cubic (3C) C drift region of thickness 32 µm and dopant density 2 × 10^15 cm^-3 | VASP (mBJ) | V_BR: 5210 V | electron drift velocity at breakdown: 1.78 10⁷ cm/s
orthorhombic zinc chromate [Cmcm, #63] | r2SCAN | net spin moment: 0.0 μB per atom
hexagonal La6Ni4RuAl3Sn [P-6m2, #187] | r2SCAN | net spin moment: 0.0 μB per atom
hexagonal zirconium disulfide [P6_3mc, #186] | r2SCAN+D4 | mean atomic volume: 23 Å³ per atom
tetragonal CdAlBSe4 [I-4, #82] | r2SCAN+rVV10 | mass density: 4.71 g/cm3 | formation energy ΔE_cp relative to the most competing phases: 40 meV atom⁻¹ | atomisation energy per atom: 3.78 eV atom⁻¹
monoclinic Li2ZrO3 [C2/c] | r2SCAN+rVV10 | net spin moment: 0.0 μB per atom
monoclinic LiMg6Zn2ScO10 [C2/m, #12] | r2SCAN | E_form: -2.7 eV atom⁻¹
monoclinic Ba2Pt2SiAs [P2_1, #4], (100) surface | r2SCAN | work function Φ: 2.9 eV
tetragonal Cs3PdH5 [P4/mbm, #127] | r2SCAN | E_form: -0.3 eV atom⁻¹
tetragonal Pt5GaP [P4/mmm, #123], (001) surface, differently terminated | r2SCAN | surface energy: 1.5 J/m²
orthorhombic ZrCuSi [Pnma, #62], (210) surface | RPBE | DFT (RPBE) adsorption energy for H*: -0.41 eV
orthorhombic MgNiAs [Pnma, #62], (210) surface | RPBE | DFT (RPBE) adsorption energy for Cl*: -0.97 eV
CsCaPd4As4 [P4/mmm], (001) surface, another cut | PBE | surface energy: 0.4 J/m²
Tl2HgO2 [I4/mmm] | r2SCAN+rVV10 | E_form: -0.5 eV atom⁻¹
LaRh [P63/mmc], (10-10) surface | PBE | surface energy: 0.9 J/m²
RhSbTe [P213], (100) surface | RPBE | DFT (RPBE) adsorption energy for O*: 1.45 eV | RPBE adsorption energy of OH: 0.31 eV | energy of adsorption of O minus that of OH using the Hammer–Hansen–Nørskov revised PBE (RPBE) functional: 1.15 eV
orthorhombic AsClF4 [Imm2, #44], (110) surface, against: InP | HSE06, with the vacuum from r2SCAN+rVV10 | HSE06 ionization potential: 10.17 eV | E_vac − E_C (HSE06): 4.49 eV
marcasite iron ditelluride [Pnnm, #58] | r2SCAN+rVV10 | mean atomic volume: 21 Å³ per atom; vs expt.: volume 21.44 Å³/atom (diffraction)
Os(0001) at +1.5% strain, 75 °C, 100 Pa | VASP (RPBE) (remark: counted from water less hydrogen) | ΔE_O: -0.03 eV
EuRu2C2 [Fddd], (111) surface | RPBE | DFT (RPBE) adsorption energy for C*: 2.36 eV | DFT (RPBE) adsorption energy for O*: -0.46 eV | DFT-RPBE ΔΔE_ads(C − O): 2.82 eV
WMo7N12 [Cm], compare: mixture | LDA against the same mixture | LDA energy relative to the mixture of competing phases: -41 meV atom⁻¹
rhombohedral thorium nitride fluoride [R-3m, #166], (0001) surface | band alignment in G0W0 (on r2SCAN's bands) | ionisation potential of the most stable crystal face from one-shot GW: 4.92 eV | electron affinity from one-shot GW: 1.10 eV
TlIF6 [R-3], start: r²SCAN | G0W0 from r2SCAN | smallest direct quasiparticle gap from G0W0 on top of r2SCAN: 6.79 eV | energy difference between the lowest direct and fundamental quasiparticle gaps (G₀W₀, r²SCAN starting point): 0.30 eV
tetragonal LiSiBO4 [I-4, #82] | evGW0 | calculated band-gap energy: 10.7 eV